Calculated properties

| formula | symmetry | case | experiment | functional | calculated energy gap [eV] |
|---|---|---|---|---|---|
| elemental antimony | - | film with its surfaces parallel to the (0001) planes, about 15 Å thick, with As for the outermost Sb | - | LDA (VWN) | 0.00 |
| ordered Zr0.5Ti0.5O2 | P21212 | (010) surface plane, 10.3 Å film | bulk Zr0.5Ti0.5O2 (alloy, Pbcn): band gap = 3.65 eV (diffuse reflectance at room temperature) | revPBE | 2.85 |